{"formula": "AlNi9Cr2", "sg": "P4/mmm", "xc": "r2SCAN", "slope of ln(magnetic moment) vs. ln(volume)": 2.38, "K [GPa]": 194}
{"formula": "K4P2Se6·4H2O", "sg": "Cmce", "xc": "r2SCAN", "electron effective mass mn* (density of states) [m_0]": 1.1, "Nc at 300 K [cm⁻³]": 2.8e+19, "splitting between the lowest and second-lowest conduction bands [eV]": 0.26, "hole effective mass mh* [m_0]": 3.6, "density of states effective mass of holes [m_0]": 3.8, "300 K effective density of valence-band states NV [cm⁻³]": 1.9e+20}
{"formula": "ordered Nb2Ga0.5Al0.5", "sg": "P4/mcc", "xc": "r2SCAN", "3p-projected electron count per Al site in the occupied bands": 2.3, "occupied Al 3p band centre relative to EF [eV]": -2.71}
{"formula": "C14H14BrNO5", "sg": "P2_1", "xc": "r2SCAN+rVV10", "distance between the nearest hydrogen and oxygen atoms [angstrom]": 0.97, "distance between the nearest carbon and hydrogen atoms [angstrom]": 1.08, "distance between the nearest carbon and oxygen atoms [angstrom]": 1.21, "distance between the nearest oxygen and nitrogen atoms [angstrom]": 1.22, "C–C nearest-neighbor distance [angstrom]": 1.38, "distance between the nearest carbon and bromine atoms [angstrom]": 1.90}
{"formula": "K2UBr6", "sg": "P-31m", "xc": "r2SCAN+rVV10", "me* in the ab plane [m_0]": 19, "conduction-band effective mass along c [m_0]": 14}
{"formula": "Ra2SiSe2S2", "sg": "P21/m", "xc": "r2SCAN+rVV10", "computed Eg (direct) [eV]": 3.26, "computed band gap with SOC [eV]": 3.18}
{"formula": "RbK2CuF8", "sg": "P2/m", "xc": "r2SCAN shifted to the HSE06 gap", "computed absorption threshold measured from the band-gap energy [eV]": 0.59, "direct absorption onset at α = 10 μm⁻¹ [eV]": 3.90, "linear absorption coefficient (direct transitions, 589 nm) [per μm]": 0.00, "ideal PCE at 0.5 μm absorber thickness (direct transitions only) [%]": 5.3}
{"formula": "LaNi2", "sg": "C2/m", "measured": "LaNi2 (Fd-3m): volume = 16.56 Å³/atom (diffraction)", "xc": "r2SCAN", "V/N [A^3/atom]": 18.5}
{"formula": "C28H12F2I2N4S12", "sg": "P-1", "xc": "r2SCAN+rVV10", "current spin polarization [%]": -10}
{"formula": "TlCoHfS3", "sg": "P21/m", "xc": "r2SCAN", "maximum local spin magnetic moment μ_spin within a sphere [μB]": 1.72}
{"formula": "Ga2CuRh3", "sg": "P-3m1", "xc": "r2SCAN", "unsigned quadrupole coupling constant (QCC) of Ga [MHz]": 5.18, "highest pure quadrupole resonance frequency of gallium [MHz]": 2.59}
{"formula": "InAgY4", "sg": "P4/mmm", "xc": "r2SCAN", "V/N [A^3/atom]": 28.1}